CsBaBr2Cl (space group Pnma, #62) / DFT (PBE) / average volume per atom: 42.0 Å3/atom
BAsO3 (space group R3c, #161) / hybrid DFT (HSE06) / calculated minimum direct band gap: 5.39 eV
rubidium germanium bromide (space group Imma, #74) / r²SCAN+rVV10 / average volume per atom: 32.2 Å3/atom; vs experiment: RbGeBr3 (Pna21): volume 34.80 Å³/atom (diffraction)
MnTi4N5 (space group I4/mmm) / DFT (r2SCAN) / ρ_calc: 5.55 g/cc / crystal binding energy relative to isolated atoms: 6.25 eV per atom / DOS at the Fermi level: 0.36 per eV per atom
Rb4N5(N3)I2 (space group Amm2) / hybrid DFT (HSE06) / calculated energy gap: 4.40 eV
Cs2CdO2 (space group Pbcn) / r²SCAN+rVV10 / shear elastic modulus: 11 GPa / Young's modulus: 30 GPa
RbKO (space group P4/nmm, #129), gap: HSE06, wavelength: 589, thickness: 500 / an independent-particle absorption spectrum (r²SCAN, shifted to HSE06's gap) / calculated optical absorption edge minus bandgap: 0.44 eV / spread of the absorption onset energy E_onset between polarisations: 0.04 eV / optical absorption coefficient α at 589 nm: 0.00 per μm / theoretical maximum solar cell efficiency for a film 500 nm thick: 0.7 % / refractive index n (λ = 589 nm): 1.80 / refractive-index anisotropy at 589 nm: 0.040
CuFeS2 (space group Pna21), transition: Néel / r²SCAN fit to orders / mean-field T_N from exchange constants fitted to magnetic orderings: 1648 K / paramagnetic Curie temperature θ_p by total-energy mapping of magnetic orders: -1862 K
Mn2Sb2Te5 (space group P-3m1, #164) / hybrid DFT (HSE06) / calculated energy gap: 0.94 eV
Na2Mn(SO4)F2 (space group C2/m, #12) / DFT (r2SCAN) / magnetic moment per atom: 0.00 μB/atom
tungsten disulfide (space group R-3m, #166) / hybrid DFT (HSE06) / calculated minimum direct band gap: 2.33 eV; vs experiment: WS2 (P63/mmc): smallest direct gap 1.97 eV (spectroscopic ellipsometry)
Ra2VSi2O7Cl (space group P4bm, #100) / r²SCAN+U / formation energy per atom: -3.06 eV per atom